1. ZrAgZn (space group P4/nmm), (001) surface: r2SCAN surface energy γ 0.93 J m⁻²
2. Sc$_{2}$PdGe (space group P2$_{1}$/m), (001) facet: r2SCAN surface energy γ 1.38 J m⁻²
3. AgIn$_{3}$Sb$_{2}$Te$_{2}$ (space group P$\bar{4}$m2), (001) facet: band alignment (HSE06, as a correction to r²SCAN+rVV10) CBM energy above the H⁺/H₂ level at pH 7 (HSE06) -0.43 eV, E(O₂/H₂O) − E$_{V}$ (HSE06, pH 7) -0.19 eV, minimum HSE06 band-edge margin of the lowest-energy surface for straddling the water redox potentials at neutral pH -0.43 eV
4. Sc4Co3Ru (space group P4/mmm), (104) surface: r2SCAN surface energy γ 1.95 J m⁻²
5. PbSb2O6 (space group P-31m): r2SCAN volume per atom 14.8 Å^3/atom [expt.: volume 14.49 Å³/atom (diffraction)]
6. Zn$_{2}$Ta$_{2}$O$_{7}$ (space group C2/m): r2SCAN mass per unit volume 6.79 g/cm^3, energy relative to the most stable decomposition products 101 meV per atom, crystal binding energy relative to isolated atoms 6.00 eV/atom
7. Ge$_{2}$SiS$_{6}$ (space group Ibam): r2SCAN calculated band gap 1.99 eV
8. Li$_{4}$Sc$_{2}$O$_{5}$ (space group R3m): r2SCAN net magnetic moment μ 0.00 μ_B/atom
9. Rb$_{2}$PtTe$_{2}$ (space group Immm), light: sun, lifetime: 1, gap: HSE06, bands: semilocal: HSE06, with r²SCAN's spin-orbit correction calculated energy gap of the cell's light-absorbing material 1.66 eV
10. CuPN2 (space group I-42d): r²SCAN+rVV10 bulk modulus B 227 GPa
11. NaInCl$_{4}$ (space group C2/m): r²SCAN+rVV10 volume per atom 25.2 Å^3/atom
12. TaS$_{5}$ (space group P2$_{1}$/m): r²SCAN+rVV10 G 18 GPa, Young's modulus (Y) 46 GPa